Computed values

orthorhombic CsCoS2 (#71); DFT-r2SCAN; lattice constant a 5.367 Å; lattice constant b 7.217 Å; lattice constant c 12.15 Å; density 3.613 g/cm³; mean distance to the nearest neighbour 2.540 Å; shortest distance from Cs to its first shell of neighbours 3.505 Å
CaPtAs2O8 (C2/m), +1% biaxial strain in the (001) plane; DFT-r2SCAN; lattice constant a 8.086 Å; lattice constant b 5.514 Å; lattice constant c 7.056 Å; density 5.417 g/cm³; mean distance to the nearest neighbour 1.769 Å; longest distance from O to its first shell of neighbours 1.736 Å
rhombohedral ScTiP2 (#166), P = 15 GPa; DFT-r2SCAN; lattice constant a 3.499 Å; lattice constant c 17.34 Å; density 4.195 g/cm³; mean distance to the nearest neighbour 2.462 Å; shortest distance from Sc to its first shell of neighbours 2.529 Å; longest distance from Sc to its first shell of neighbours 2.529 Å
Y6Ge3Se2S (C2/m); DFT-r2SCAN; lattice constant a 7.115 Å; lattice constant b 12.32 Å; lattice constant c 7.147 Å; density 5.289 g/cm³; mean distance to the nearest neighbour 2.879 Å; β of the conventional cell 109.4 °
rhombohedral BaIr (#166), P = 2 GPa; DFT-r2SCAN; lattice constant a 4.349 Å; mean distance to the nearest neighbour 2.898 Å; shortest distance from Ir to its first shell of neighbours 2.511 Å; longest distance from Ir to its first shell of neighbours 2.511 Å; change in volume -8.975 %
tetragonal Y3Ru2In (#123), (110)-plane biaxial strain: +1%; DFT-r2SCAN; lattice constant a 3.467 Å; lattice constant c 11.07 Å; density 7.286 g/cm³; mean distance to the nearest neighbour 2.977 Å; shortest distance from Y to its first shell of neighbours 2.896 Å; longest distance from Y to its first shell of neighbours 3.467 Å
tetragonal RuCu4 (#139); DFT-r2SCAN; lattice constant a 2.541 Å; lattice constant c 18.51 Å; density 9.871 g/cm³; mean distance to the nearest neighbour 2.531 Å
rhombohedral ZnIn4N4S (#160), (0001)-plane biaxial strain: -2%; DFT-r2SCAN; lattice constant a 3.505 Å; lattice constant c 44.74 Å; density 6.414 g/cm³; mean distance to the nearest neighbour 2.119 Å; shortest distance from N to its first shell of neighbours 1.936 Å; longest distance from N to its first shell of neighbours 2.186 Å
trigonal InAlN2 (#156), (11-20)-plane biaxial strain: +1%; DFT-r2SCAN; lattice constant a 3.328 Å; lattice constant c 5.511 Å; density 5.382 g/cm³; mean distance to the nearest neighbour 1.958 Å; shortest distance from In to its first shell of neighbours 2.106 Å; longest distance from In to its first shell of neighbours 2.200 Å
Al6P5As (C222), +0.8% uniaxial strain along [010]; DFT-r2SCAN; lattice constant a 5.491 Å; lattice constant b 16.65 Å; lattice constant c 5.491 Å; density 2.591 g/cm³; mean distance to the nearest neighbour 2.380 Å; shortest distance from Al to its first shell of neighbours 2.373 Å
rhombohedral MgCdS2 (#160); DFT-r2SCAN; lattice constant a 4.080 Å; lattice constant c 19.96 Å; density 3.476 g/cm³; mean distance to the nearest neighbour 2.471 Å; shortest distance from Mg to its first shell of neighbours 2.442 Å; longest distance from Mg to its first shell of neighbours 2.469 Å
Li7O2Cl3 (I4/mmm), at 6 GPa; DFT-r2SCAN; lattice constant a 3.703 Å; lattice constant c 19.75 Å; density 2.293 g/cm³; mean distance to the nearest neighbour 2.007 Å; shortest distance from O to its first shell of neighbours 1.852 Å; longest distance from O to its first shell of neighbours 1.880 Å
orthorhombic Cs2AgTaSe4 (#70), +1% uniaxial strain parallel to [010]; DFT-PBEsol; lattice constant a 6.024 Å; lattice constant b 14.60 Å; lattice constant c 24.97 Å; density 5.265 g/cm³; mean distance to the nearest neighbour 2.741 Å; shortest distance from Ag to its first shell of neighbours 2.614 Å
Zr3S2Se4 (P-3m1), -1% biaxial strain in the (0001) plane; r²SCAN+D3(BJ); lattice constant a 3.711 Å; lattice constant c 18.27 Å; density 4.982 g/cm³; mean distance to the nearest neighbour 2.639 Å; shortest distance from S to its first shell of neighbours 2.572 Å; longest distance from S to its first shell of neighbours 2.572 Å
trigonal KAgZrF6 (#149); DFT-r2SCAN; lattice constant a 6.059 Å; density 3.529 g/cm³; mean distance to the nearest neighbour 2.143 Å; shortest distance from Ag to its first shell of neighbours 2.465 Å; longest distance from Ag to its first shell of neighbours 2.465 Å
monoclinic SrBi2O4 (#12), -2% uniaxial strain parallel to [001]; r²SCAN+D3(BJ); lattice constant a 19.34 Å; lattice constant b 4.337 Å; lattice constant c 5.916 Å; density 7.635 g/cm³; mean distance to the nearest neighbour 2.125 Å; shortest distance from Bi to its first shell of neighbours 2.011 Å; vs experimental value: SrBi2O4 (C2/m): a = 19.301, b = 4.356, c = 6.105 Å (X-ray powder diffraction, on the paper's own axes); unstrained SrBi2O4 (C2/m): density = 7.392 g/cm³ (from XRD lattice parameters)
orthorhombic BeZn2O3 (#44); DFT-PBEsol; lattice constant a 2.982 Å; lattice constant b 9.104 Å; lattice constant c 4.372 Å; density 5.254 g/cm³; mean distance to the nearest neighbour 1.758 Å
triclinic AgAs2F12 (#2); r²SCAN+D3(BJ) (remark: doubtful: two programs disagree under rVV10); lattice constant a 5.057 Å
B2 NiMn; DFT-r2SCAN; lattice constant a 2.920 Å; density 7.576 g/cm³; mean distance to the nearest neighbour 2.529 Å; mean distance from Ni to its 8 nearest neighbours 2.529 Å; vs experimental value: a = 2.97 Å (β, cubic, powder, precipitate isolated from aged Fe-Ni-Mn martensite, X-ray diffraction)
hexagonal V2Ru3Ir3 (#187); DFT-r2SCAN; lattice constant a 5.412 Å; lattice constant c 4.288 Å; density 14.99 g/cm³; mean distance to the nearest neighbour 2.642 Å
monoclinic LiHgBr3 (#12), (001)-plane biaxial strain: -0.5%; r²SCAN+D3(BJ); lattice constant a 13.34 Å; lattice constant b 3.945 Å; lattice constant c 10.92 Å; density 5.172 g/cm³; mean distance to the nearest neighbour 2.598 Å; shortest distance from Li to its first shell of neighbours 2.594 Å
monoclinic Nb3Ru (#12); DFT-PBEsol; lattice constant a 6.398 Å; lattice constant b 6.394 Å; lattice constant c 3.193 Å; density 9.656 g/cm³; mean distance to the nearest neighbour 2.766 Å; mean distance from Ru to its 8 nearest neighbours 2.768 Å
trigonal Ge6SSeTe4 (#156); r²SCAN+rVV10; lattice constant a 4.068 Å; lattice constant c 21.18 Å; density 5.782 g/cm³; mean distance to the nearest neighbour 2.736 Å; shortest distance from Te to its first shell of neighbours 2.787 Å; longest distance from Te to its first shell of neighbours 2.792 Å
orthorhombic Sc5In3N8 (#47); DFT-HSE06; lattice constant a 3.216 Å; lattice constant b 6.415 Å; lattice constant c 9.134 Å; density 6.003 g/cm³; mean distance to the nearest neighbour 2.256 Å